DFT results

Crystal; Space group; Case; experiment; Functional; Result
MgPb3Se3Te; R3m; on the lattice of CdPb3Se3Te; -; DFT-r2SCAN; computed smallest direct gap 1.923 eV
magnesium gallium oxide MgGa4O7; C2/c; at 6 gigapascals; -; DD-r²SCANH; computed smallest direct gap 6.429 eV
rubidium gold copper selenide Rb2AuCuSe2; C2/m; -; -; DFT-HSE06; computed smallest direct gap 2.433 eV
Rb2Sr2AsSb; P4mm; -; -; PBEsol+D3(BJ); computed smallest direct gap 1.166 eV
magnesium bismuth hafnium oxide MgBi2HfO6; R3; -; -; DFT-r2SCAN; computed smallest direct gap 3.678 eV
magnesium cadmium sulfide MgCdS2; R3m; at 1.5 gigapascals; -; TASK; computed smallest direct gap 3.618 eV
cesium lithium cadmium oxide CsLiCdO2; P3m1; -; -; DFT-r2SCAN; computed smallest direct gap 1.845 eV
potassium tantalum bismuth oxide K3Ta2BiO9; P-3m1; -; -; HISS; "computed smallest direct gap 4.619 eV; shear modulus (Hill average) 127.8 GPa; Young's modulus (Hill average) 316.2 GPa; elastic constant C11 362.3 GPa; elastic constant C12 107.5 GPa; elastic constant C13 131.1 GPa"
KAsS2; P-3m1; -; -; DFT-PBEsol; computed smallest direct gap 1.663 eV
Ba2Cu2ZnO2Se2; I4/mmm; -; band gap 2.22 eV (powder, diffuse reflectance); DFT-HSE06; computed smallest direct gap 1.473 eV
3R-MoSe2; -; -; MoSe2 (2H, P63/mmc): smallest direct gap 1.69 eV (single crystal, 77 K, A exciton series limit, E perpendicular to c, exciton absorption series); DD-RSH-CAM; computed smallest direct gap 1.873 eV
NiAs-type MgSe; -; under biaxial strain of -1.5% in the (0001) plane; unstrained MgSe (zincblende, F-43m): band gap 4.0 eV; DFT-HSE06; "computed smallest direct gap 3.531 eV; energy relative to the unstrained cell 4.547 meV/atom; mean in-plane stress, positive in tension -2.466 GPa"
magnesium zinc oxide MgZn2O3; Imm2; -; MgZn2O3 (alloy, P63mc): band gap 3.99 eV (film, optical transmission); DD-r²SCANH; computed smallest direct gap 4.137 eV
InHCl; Immm; -; -; DFT-PBEsol; computed smallest direct gap 2.397 eV
LiC2HO2; P-1; +3% uniaxial deformation along [100], cell otherwise fixed; -; HISS; computed smallest direct gap 5.313 eV
NaCdPSe4; I-4; with the lattice vectors of NaCdPS4; -; DSH; computed smallest direct gap 3.633 eV
CaAg2GeS4; I222; under uniaxial strain of -0.75% in the [100] direction; -; GW (G0W0@HSE06); computed smallest direct gap 2.301 eV
chalcopyrite MgSiAs2; -; -; band gap 1.83 eV; DFT (LDA); computed smallest direct gap 1.049 eV
barium tantalum niobium oxide BaTaNbO6; Cm; +1.5% uniaxial deformation along [001], cell otherwise fixed; -; r²SCAN+SOC; computed smallest direct gap 4.215 eV
Al2BP3; Imm2; -; -; DFT-HSE06; computed smallest direct gap 1.901 eV
CsKLi2ZrSe4; P2; -; -; DFT-HSE06; computed smallest direct gap 3.408 eV
calcium oxide CaO; -; +3% uniaxial deformation along [110], cell otherwise fixed; unstrained CaO (Fm-3m): smallest direct gap 7.08 eV (assigned to Γ though others put the least direct gap at X, at an unstated temperature); DD-RSH-CAM; computed smallest direct gap 7.196 eV
BS; P-3m1; on the lattice of BSe; -; PBEsol+D3(BJ); computed smallest direct gap 2.338 eV
BSe; P-3m1; with the lattice vectors of BS; -; rev-vdW-DF2; computed smallest direct gap 3.219 eV